Calculated properties

1. In4PAs3 (Pmm2): GFN1-xTB (tight binding) (remark: without LO-TO splitting) highest phonon wavenumber at q = 0 (without LO–TO splitting) 327 cm-1
2. Ge3Si5 (Amm2), +4.5% biaxial strain in the (001) plane: GFN1-xTB (tight binding) (remark: without LO-TO splitting) highest phonon wavenumber at q = 0 (without LO–TO splitting) 392 cm-1
3. Cd2SSe (P-4m2), uniaxially strained by -1% along [100]: PET-OMat-S (machine-learned potential) (remark: without LO-TO splitting) highest phonon wavenumber at q = 0 (without LO–TO splitting) 238 cm-1
4. zinc-blende CdTe (F-43m), -0.5% uniaxial strain along [111]: PBE+D3(BJ) (remark: without LO-TO splitting) highest phonon wavenumber at q = 0 (without LO–TO splitting) 145 cm-1 [experiment: unstrained CdTe (F-43m): highest zone-centre phonon 141 cm⁻¹ (Raman scattering)]
5. AgNaCl2 (silver sodium chloride) (R-3m): GGA-PBEsol (remark: without LO-TO splitting) highest phonon wavenumber at q = 0 (without LO–TO splitting) 186 cm-1
6. Na (P63/mmc): MACE-MPA-0 (machine-learned potential) (remark: without LO-TO splitting) highest phonon wavenumber at q = 0 (without LO–TO splitting) 121 cm-1
7. Cr3Ge2 (chromium germanide) (P-6m2): DFT-LDA (remark: without LO-TO splitting) highest phonon wavenumber at q = 0 (without LO–TO splitting) 404 cm-1
8. Y2ScGaN4 (P4mm): GGA-PBEsol (remark: without LO-TO splitting) highest phonon wavenumber at q = 0 (without LO–TO splitting) 731 cm-1
9. intermetallic CoCuIn3 (P3m1): GGA-PBE (remark: without LO-TO splitting) highest phonon wavenumber at q = 0 (without LO–TO splitting) 194 cm-1
10. NbN (niobium nitride) (Fm-3m): PET-MAD-S 1.6 (machine-learned potential) (remark: without LO-TO splitting) highest phonon wavenumber at q = 0 (without LO–TO splitting) 374 cm-1
11. wurtzite GaN, (10-10) plane strained biaxially by +2.4%, remaining dimensions unchanged: Tersoff (force field) (remark: without LO-TO splitting) highest phonon wavenumber at q = 0 (without LO–TO splitting) 738 cm-1 [experiment: unstrained GaN (P63mc): highest zone-centre phonon 692 cm⁻¹ (300 K, inelastic x-ray scattering)]
12. Na3AgS2 (sodium silver sulfide) (Ibam), -0.5% biaxial strain parallel to (001): GGA-PBEsol (remark: without LO-TO splitting) highest phonon wavenumber at q = 0 (without LO–TO splitting) 323 cm-1
13. Sb4SeTe5, sheet, +0.5% biaxial strain in its plane: PET-MAD-S 1.6 (machine-learned potential) (remark: without LO-TO splitting) highest phonon wavenumber at q = 0 (without LO–TO splitting) 184 cm-1
14. Co4HfZrSi4 (Cmmm): PET-OMat-S (machine-learned potential) (remark: without LO-TO splitting) highest phonon wavenumber at q = 0 (without LO–TO splitting) 500 cm-1
15. wurtzite AlN, -2.4% biaxial strain parallel to (10-10): GGA-PBE (remark: without LO-TO splitting) highest phonon wavenumber at q = 0 (without LO–TO splitting) 736 cm-1 [experiment: AlN (F-43m): highest zone-centre phonon 646 cm⁻¹ (film, infrared spectroscopic ellipsometry)]
16. InGaS2 (indium gallium sulfide) (P-3m1), (0001) plane strained biaxially by +1.5%, remaining dimensions unchanged: PBE+D3(BJ) (remark: without LO-TO splitting) highest phonon wavenumber at q = 0 (without LO–TO splitting) 313 cm-1